First-principles data

Task: estimate the r2SCAN result for Nb3Pd2Pt6Au (space group C2/m).
Answer: theoretical band gap Eg 0.00 eV

Task: estimate the r2SCAN result for the (12-32) face of Ca2Pd3Ag14 (space group R-3m).
Answer: E_surf 1.00 J/m2

Q: What does r²SCAN+rVV10 give for BaLa5Sb2Te4 (space group P4/mmm)?
A: The V/N is 35.3 Å3/atom.

Task: estimate the r2SCAN result for Yb2AlTaO6 (space group P21/c).
Answer: formation energy -3.33 eV atom⁻¹

Task: estimate the HSE06 result for Ba2P2S6 (space group P-1).
Answer: theoretical band gap Eg 3.78 eV
In the lab, Ba2P2S6 (P21/c) shows a band gap of 4.3 eV (powder, 295 K, UV-vis diffuse reflectance).

Task: estimate the r2SCAN result for MnNi8Zn3N3 (space group Pmma).
Answer: magnetic moment per atom 0.00 μB/atom

Q: What does HSE06 give for Sc2(CN2)3 (space group R-3c)?
A: The theoretical lowest direct bandgap is 4.75 eV, the mass per unit volume is 2.34 g/cm^3 and the E_hull (compound itself excluded from the hull) is -26 meV/atom.

Q: What does r2SCAN give for a He interstitial defect in Ti4SiN2 (space group Cmcm)?
A: The binding energy for single-He insertion is -3.52 eV, the V(host + one He atom) − V(host) is 3.5 Å3 and the change in total cell magnetisation on addition of one helium atom is 0.00 μB.

Q: What does r2SCAN give for Zr3Ga2 (space group P4/mbm)?
A: The mass per unit volume is 6.86 g/cm^3, the E_hull (compound itself excluded from the hull) is -10 meV/atom, the atomisation energy per atom is 5.17 eV atom⁻¹ and the density of states at the Fermi energy is 0.66 per eV per atom.

Task: estimate the r²SCAN+U result for MnTi3O8 (space group Cmmm).
Answer: V/N 10.2 Å3/atom

Q: What does r²SCAN+D4 give for HfTe2 (space group P-3c1)?
A: The magnetic moment per atom is 0.00 μB/atom.

Task: estimate the r2SCAN result for BaAl2O(BO3)2 (space group P2_1/m).
Answer: theoretical lowest direct bandgap 5.07 eV
Measurements on BaAl2O(BO3)2 (R32) find an optical gap of 6.19 eV.

Q: What does r²SCAN+rVV10 give for CuCo4Pd2Te12 (space group C2)?
A: The mass per unit volume is 7.89 g/cm^3, the E_hull (compound itself excluded from the hull) is 34 meV/atom, the atomisation energy per atom is 3.52 eV atom⁻¹ and the density of states at the Fermi energy is 0.33 per eV per atom.

Task: estimate the r²SCAN+rVV10 result for the (101) face of ordered In0.9375Ga0.0625S (space group Pm).
Answer: E_surf 0.73 J/m2

Task: estimate the r2SCAN result for AcSnGe (space group I4_1md).
Answer: compression modulus 56 GPa

Q: What does r2SCAN give for Nd2MgCu2 (space group P4/mbm)?
A: The V/N is 23.3 Å3/atom.
Experimentally, it has a volume of 23.26 Å³/atom (diffraction).